Compound & Symmetry & System & Functional & Result & experiment \\
\hline
CuAu-ordered In$_{0.5}$Ga$_{0.5}$Sb & - & -1% equibiaxial strain in (001) & PET-OMAD-S+D3(BJ) (machine-learned potential) & atomic volume 30.1 Å³/atom & - \\
Ni$_{3}$Cu$_{3}$Sn$_{2}$ & R-3m, #166 & pressure: 2.5 GPa & r2SCAN meta-GGA & density of states N(E) averaged over approximately E$_{F}$ ± 0.2 eV 0.407 states/eV per atom & - \\
rock-salt NaF & - & -2% equibiaxial strain in (001) & MACE-MPA-0 (machine-learned potential) & atomic volume 12.9 Å³/atom & unstrained NaF (Fm-3m): volume = 12.44 Å³/atom (303 K, diffraction) \\
cubic CsPbF3 & Pm-3m & - & PBE+D3(BJ) & atomic volume 23.4 Å³/atom & volume = 22.12 Å³/atom (diffraction) \\
Sn & Pm-3m, #221 & - & DFT (PBEsol) & atomic volume 27.9 Å³/atom & Sn (I41/amd): volume = 27.06 Å³/atom (298 K, diffraction) \\
cubic Li$_{2}$S & - & - & PBE+D3(BJ) & theoretical direct band gap 4.647 eV & - \\
ordered Mn$_{2}$In$_{0.5}$Al$_{0.5}$B$_{2}$ & Cmmm, #65 & +0.75% [001]/[100] shear strain & DFT (PBEsol) & density of states N(E) averaged over approximately E$_{F}$ ± 0.2 eV 0.692 states/eV per atom; spin polarization near E$_{F}$ 13.43 %; highest spin magnetic moment among all atomic sites 0.276 Bohr magnetons; strain energy per atom 0.277 meV/atom; shear stress 1.233 GPa & - \\
TiVS2Se2 & P3m1 & - & PBE+D3(BJ) & atomic volume 18.7 Å³/atom & - \\
NbIrGe & Pnma, #62 & -0.75% equibiaxial strain in (001) & DFT (PBE) & density of states N(E) averaged over approximately E$_{F}$ ± 0.4 eV 0.481 states/eV per atom; strain energy per atom 2.160 meV/atom; average in-plane stress (tensile positive) -2.753 GPa & - \\
SnSi2 & I4/mmm & - & PET-OMAD-S (machine-learned potential) & energy difference ΔE with respect to the I-4m2 phase 177.8 meV/atom & - \\
ordered W$_{0.5}$Mo$_{0.5}$Te$_{0.5}$Se$_{1.5}$ & P1, #1 & -1% strain applied along the [001] axis & GLLB-SC & m$_{h}$* (harmonic average over directions) 1.153 m_0 & - \\
VMoC$_{2}$ & P4/mmm, #123 & +0.75% equibiaxial strain in (110) & DFT (PBE) & lattice parameter a 3.033 Å; c lattice constant 4.299 Å; calculated density 7.178 g/cc; mean nearest-neighbor separation 2.133 Å; minimum distance from C to its nearest neighbors 2.133 Å; maximum distance from C to its first-shell neighbors 2.156 Å & - \\